According to r2SCAN+rVV10, Sn3GeO4 (space group Cm) has a calculated lowest direct band-gap energy E_dir of 2.002 eV.
At the PBE level, NaAuRe2O8 (space group I-4) (at 3 GPa) shows an effective mass of electrons of 0.76 m0.
At the SevenNet-l3i5 (machine-learned potential) level, HfZrO4 (space group I41/a) (+1% uniaxial strain along [001]) shows a cell volume per atom of 11.6 Å³/atom.
At the PBE level, PtNiSi2 (space group Pmc21) (+3% biaxial strain in the (100) plane, other dimensions held) shows a calculated band gap of 0.00 eV.
At the PBE level, La9Y2Fe4In9 (space group Cmmm) shows a unit cell dimension a of 15.14 Å, a b lattice parameter of 22.33 Å and a unit-cell edge length c of 3.814 Å.
According to LAK, Al4AsSb3 (space group Cm) (at 0.5 GPa) has a calculated lowest direct band-gap energy E_dir of 1.456 eV.
According to PET-OMat-S (machine-learned potential), HfO2 (space group P42/nmc) (+2% biaxial strain in the (001) plane, other dimensions held) has a total energy per atom referenced to zero strain of 16.00 meV atom⁻¹ and an average in-plane normal stress (+ tensile, − compressive) of 10.92 GPa.
According to PBEsol, LiSbTe2 (space group P-3m1) (-1% uniaxial strain along [0001]) has a cell volume per atom of 27.3 Å³/atom.
Experiment gives BiTaO4 (phase not stated) a density of 9.149 g/cm³ (from XRD lattice parameters). At the PBE level, BiTaO4 (space group Cmmm) shows a mass density of 8.651 g/cm^3, a mean NN distance of 2.056 Å, a unit cell dimension a of 7.253 Å, a b lattice parameter of 7.393 Å, a unit-cell edge length c of 3.250 Å and a ⟨d⟩ from the Bi site to its 6 NNs of 2.360 Å.
According to optB88-vdW, ScTaCl8 (space group P2) (+2% biaxial strain in the (001) plane) has a cell volume per atom of 26.8 Å³/atom.
According to PBEsol, YTaO4 (space group P-4m2) has a lowest q = 0 optical phonon frequency ν_opt (minus sign if imaginary) of -163.2 cm⁻¹, an ε∞ (isotropic average) of 5.922, a n∞ (orientational average) of 2.433 and a linear birefringence (e-ray index minus o-ray index) of -0.262.
At the SevenNet-l3i5 (machine-learned potential) level, Ti3Fe5 (space group Im-3m) shows a cell volume per atom of 12.6 Å³/atom.
At the GLLB-SC level, Hf3ZrS5Se3 (space group Pm) (+4.5% uniaxial strain along [100]) shows a reciprocal of the direction-averaged inverse hole effective mass of 0.359 m0.
At the LDA level, Ca2AlTaO6 (space group P4/mmm) shows a GH of 112.4 GPa, a VRH Young's modulus of 284.6 GPa, an elastic stiffness constant C11 of 441.4 GPa, an elastic stiffness constant C12 of 94.56 GPa and an elastic stiffness constant C13 of 100.9 GPa.
According to r²SCAN, W3NbS8 (space group P-6m2) has an average DOS within approximately ±0.4 eV of the Fermi level of 0.182 states/eV per atom.
As measured, unstrained PbS0.5Se0.5 (alloy, Fm-3m) has a band gap of 0.33 eV (300 K). At the HSE06 level, Pb2SSe (space group P4/nmm) (+2.25% shear strain between [100] and [001]) shows a calculated band gap of 0.76 eV.
At the PBE0@PBE level, Cd8S7Se (space group P3m1) shows a calculated band gap of 2.47 eV.
In the lab, unstrained TiO2 (anatase, I41/amd) shows an electron mass of 1 m_e (approximate). At the PBE level, TiO2 (space group Fd-3m) (-2.25% biaxial strain in the (110) plane) shows an effective mass of electrons of 0.91 m0.
According to r²SCAN, MgZn2HgSe4 (space group Pmm2) (+1% biaxial strain in the (001) plane) has a lowest q = 0 optical phonon frequency ν_opt (minus sign if imaginary) of 28.41 cm⁻¹.
At the PBEsol level, TiSn3O6 (space group P4/mmm) shows a formation enthalpy of -1.83 eV/atom.
According to PBEsol, SnPb4Se5 (space group I-4m2) (on the lattice of ZnPb4Se5) has an average DOS within approximately ±0.2 eV of the Fermi level of 0.213 states/eV per atom.
At the r²SCAN level, HgZnS2 (space group P63mc) (+1.5% uniaxial strain along [1-100]) shows a unit cell dimension a of 4.013 Å, a unit-cell edge length c of 26.41 Å, a mass density of 6.019 g/cm^3, a mean NN distance of 2.390 Å, a shortest bond length from S to its first coordination sphere of 2.314 Å and a maximum first-shell bond length around sulfur of 2.545 Å.
According to PBE, NiCuAl2 (space group P3m1) has an average DOS within approximately ±0.2 eV of the Fermi level of 0.450 states/eV per atom and an average vF of 5.362 10⁵ m/s.
At the LDA level, MnFePtNi (space group P4mm) (remark: doubtful: it relaxed to a cell whose proportions differ from the given one's by over 8%) shows a magnetic moment of 1.13 μ_B/atom.